First-principles data

Formula & Space group & System & Theory & Remark & Volume per atom [Å³/atom] & observed \\
\hline
SnCd4Se4Te & #160 & (0001) biaxial strain, ε = +0.8% & r2SCAN meta-GGA & - & 24.9 & - \\
Ge4SSe3 & Pm & - & r2SCAN+rVV10 & - & 23.1 & - \\
Cd4SeSTe2 & #39 & - & WC & - & 30.2 & - \\
Nb2Rh2InSb & #122 & - & HSE06 hybrid DFT & - & 19.2 & - \\
MnPt7 & #65 & - & GGA-PBEsol & - & 14.8 & - \\
HfTiAu2 & #12 & +3.6% uniaxial deformation along [100] & r2SCAN meta-GGA & - & 18.4 & - \\
FeIn12 & #204 & - & SevenNet-l3i5 (machine-learned potential) & - & 24.9 & - \\
RuAg2O2F4 & #12 & - & LDA+U & - & 12.8 & - \\
Ni8Al & #139 & - & HSE06 hybrid DFT & doubtful & 11.3 & - \\
AgAl2S3I & #8 & - & GGA-PBEsol & - & 23.7 & - \\
TiV2Mo & Fm-3m & - & r2SCAN meta-GGA & - & 14.6 & - \\
LaZn2GeO & #63 & - & GGA-PBEsol & doubtful: it relaxed to a cell whose proportions differ from the given one's by over 8% & 16.7 & - \\
ZrTi3S8 & #12 & - & PET-MAD-S 1.6+D3(BJ) (machine-learned potential) & - & 20.5 & - \\
Sn6SSeTe4 & #8 & - & r2SCAN meta-GGA & doubtful: it relaxed to a cell whose proportions differ from the given one's by over 8% & 37.8 & - \\
SrAl2ZrO6 & #123 & - & GGA-PBEsol & - & 10.0 & - \\
C6FI2N3O6 & #5 & +2% uniaxial deformation along [001] & HSE06+D3 & - & 17.1 & - \\
Al2TiN3 & #65 & - & HSE06 hybrid DFT & - & 8.7 & - \\
purple plague (AuAl2) & Fm-3m & -2% biaxial strain in the (111) plane & r2SCAN meta-GGA & - & 17.7 & unstrained AuAl2 (Fm-3m): volume = 18.00 Å³/atom (diffraction) \\
Co3CuMg2 & #156 & at a pressure of 4.5 GPa & GGA-PBEsol & - & 12.3 & - \\
bismuth selenobromide & #156 & - & vdW-DF3-opt2 & - & 31.5 & - \\
Mg2Cu & #225 & - & PET-OMat-S (machine-learned potential) & - & 20.5 & Mg2Cu (Fddd): volume = 18.22 Å³/atom (diffraction) \\
Al7PAs2Sb4 & #160 & - & PET-OMAD-S (machine-learned potential) & - & 25.9 & - \\
K2CdSiS4 & #121 & - & GGA-PBEsol & - & 27.4 & - \\
NaCu4S4 & #164 & - & r2SCAN meta-GGA & - & 16.7 & - \\